Simulation summary

## tetragonal ScNiBi$_2$ (space group P4/nmm)
PET-OMat-S (machine-learned potential) results
average volume per atom: 22.6 Å³/atom

## Bi2Te3 (space group P-3m1), -1% biaxial strain in the (0001) plane
PET-OMAD-S+D3(BJ) (machine-learned potential) results
average volume per atom: 31.7 Å³/atom
measured: unstrained Bi2Te3 (R-3m): volume 33.87 Å³/atom (diffraction)